Simulation summary

Sr2SiGeN4 (space group I-4) | SevenNet-l3i5 (machine-learned potential) | G_Hill: 55.85 GPa | polycrystalline Young's modulus (Hill): 145.2 GPa | max. Γ phonon freq. (computed cell): 802.1 cm-1 | enthalpy of mixing ΔH_mix from the I-42d end members SrGeN2 and SrSiN2: 9.073 meV per atom | Poisson's ratio (Voigt–Reuss–Hill average): 0.299 | aggregate compressional wave velocity VP: 6.319 km s⁻¹
Ba3O2P2Se6 (space group No. 164), (0001)-plane biaxial strain: -0.75% | r²SCAN | out-of-plane strain normal to (0001): 0.366 %
C6MoTa2V3 (space group No. 99) | SevenNet-0 (machine-learned potential) | bulk modulus: 311 GPa
AlBa4Mg (space group No. 123) | SevenNet-0 (machine-learned potential) | bulk modulus: 15 GPa
Pb6S2Se3Te (space group No. 38) | HSE06 | calculated band gap Eg: 0.76 eV
In5P2AsBi2 (space group R3m) | MACE-MPA-0 (machine-learned potential) (remark: without LO-TO splitting) | highest Γ-point phonon frequency: 304 cm-1
Br2Cl2Cs2I2Sn (space group No. 69) | PBEsol (remark: doubtful) | relative permittivity εr (electronic contribution, averaged over directions): 3.843 | long-wavelength index of refraction (isotropic average): 1.960
HS2Sb (space group No. 12), (010)-plane biaxial strain: +2.4% | r2SCAN+D3(BJ) | volume: 21.9 Å3/atom
MgSSeZn (space group No. 25) | HSE06 | calculated band gap Eg: 3.16 eV
HfN3Sc2 (space group No. 164) | r²SCAN | E_form: -2.16 eV atom⁻¹
C5NbSi4 (space group No. 156) | HSE06 | calculated band gap Eg: 0.00 eV
Fr2AsIBr4 (space group I4mm) | HSE06 | E_form: -1.21 eV atom⁻¹
As2Ge2HfZr (space group No. 99) | r²SCAN | softest optical mode frequency at q = 0 (negative if unstable): 83.00 cm-1
Au5GeSb (space group No. 123) | r²SCAN | E_form: 0.09 eV atom⁻¹
CaH2 (space group P42/mnm) | TPSS | volume: 15.5 Å3/atom; vs observed: CaH2 (Pnma): volume = 12.25 Å³/atom (150 K, diffraction)
Al2B3Ga2P7 (space group No. 44) | HSE06 | calculated band gap Eg: 1.27 eV
Bi2O6Sr (space group No. 162), pressure: 12 GPa | HSE06+BSE | refractive index at 589 nm including excitonic effects: 2.239
Zr4CN3 (space group I4/mmm) | r2SCAN+rVV10+SOC | E_form: -1.83 eV atom⁻¹
L12 TiAl3 (space group Pm-3m), -0.5% biaxial strain in the (001) plane | PBEsol | DOS within ~0.2 eV of EF: 0.588 states/eV per atom | average electron speed at the Fermi level: 5.201 10⁵ m/s | strain energy per atom: 0.542 meV per atom | mean in-plane normal stress in the tension-positive convention: -1.156 GPa
Mg4O5Zn (space group No. 160) | r²SCAN | average electron effective mass: 0.35 mₑ
AlGa4N6Y (space group No. 156) | MACE-MPA-0 (machine-learned potential) | volume: 12.6 Å3/atom
In3La (space group No. 139) | LDA | volume: 26.0 Å3/atom
F6InLa (space group No. 225) | PET-MAD-S 1.6 (machine-learned potential) (remark: without LO-TO splitting) | highest Γ-point phonon frequency: 601 cm-1
AlIn2Ir3 (space group No. 123) | PBEsol | E_form: -0.34 eV atom⁻¹